DFT results

EAM (force field) gives TaMo7 (P2/m) a volume per atom of 15.9 Å3/atom.

DFT-PBE predicts that tetragonal Si2CGe (P-4m2) (+1% biaxial strain in the (001) plane) has a lowest optical phonon frequency at Γ (imaginary shown as negative) of 147.5 cm⁻¹.

vdW-DF-cx gives CaCNSb (R3m) (remark: doubtful: it includes the strain energy of another functional's geometry) a ΔEf of -0.09 eV per atom.

PET-OMAD-S (machine-learned potential) predicts that B2 ScAl (on the lattice of ScPt) has a Hill shear modulus of 55.61 GPa, a Hill Young's modulus EH of 140.9 GPa, an elastic stiffness constant C11 of 124.8 GPa, an elastic stiffness constant C12 of 88.67 GPa, an elastic stiffness constant C44 of 112.7 GPa and a Hill-averaged Poisson ratio of 0.267.

DFT (LDA) predicts that orthorhombic PdPtNi6 (Pmm2) has a calculated band gap of 0.00 eV.

DFT-PBEsol predicts that magnetite (Fe3O4) (Fd-3m) (-1.6% biaxial strain in the (001) plane) has a net spin moment of 0.57 μB/atom. In experiments on unstrained Fe3O4 (inverse spinel, Fd-3m), the saturation moment per atom is 0.586 μB (low temperature).

DFT-PBE gives tetragonal EuRu2Ge2 (I4/mmm) a ρ of 8.840 g/cc, a ⟨dNN⟩ of 2.624 angstrom, a lattice constant a of 4.296 angstrom, a c of 10.16 angstrom and an average distance from the Ru site to its 4 nearest neighbors of 2.448 angstrom. When EuRu2Ge2 (I4/mmm) is measured, a = 4.276, c = 10.204 Å (CeAl2Ga2 type).

TPSS gives monoclinic ZrTi3Si4 (P21/m) (remark: doubtful: the average over energy may be far from the value at the Fermi level itself, and can even change the other way) a DOS within ~0.4 eV of EF of 0.387 states/eV per atom.

PET-OMAD-S (machine-learned potential) gives orthorhombic TiPdGe2 (Pmn21) (+2.25% shear strain between [001] and [100]) a strain-induced change in total energy of 0.559 meV per atom and a τ of 0.534 GPa.

DFT-PBE predicts that orthorhombic Hf2ZrV (Imm2) (+1% biaxial strain in the (001) plane) has a maximum first-shell bond length around hafnium of 3.667 angstrom and a lattice strain Δd/d0 of the (001) planes of -1.370 %.

DFT-PBE gives monoclinic GaIn2BP4 (Cm) (at 4 GPa) a volume per atom of 19.9 Å3/atom.

DFT-r2SCAN gives L12 ScAl3 (Pm-3m) a volume per atom of 17.1 Å3/atom.

B3PW91 predicts that trigonal Al2PAs (P3m1) has a calculated direct band gap of 3.001 eV.

MACE-MPA-0 (machine-learned potential) predicts that tetragonal Ga2NP (P-4m2) has an elastic stiffness constant C44 of 43.42 GPa.

DFT-PBEsol gives cubic KTaO3 (Pm-3m) (-1.5% uniaxial strain along [110]) a calculated direct band gap of 2.627 eV. Measurements on unstrained KTaO3 (Pm-3m) find a smallest direct gap of 4.35 eV (single crystal, spectroscopic ellipsometry).

DFT-PBE predicts that monoclinic Pb5CdTe6 (C2/m) (+4.5% uniaxial strain along [010], other dimensions held) (remark: without LO-TO splitting) has a highest phonon wavenumber at q = 0 (without LO–TO splitting) of 110 cm⁻¹.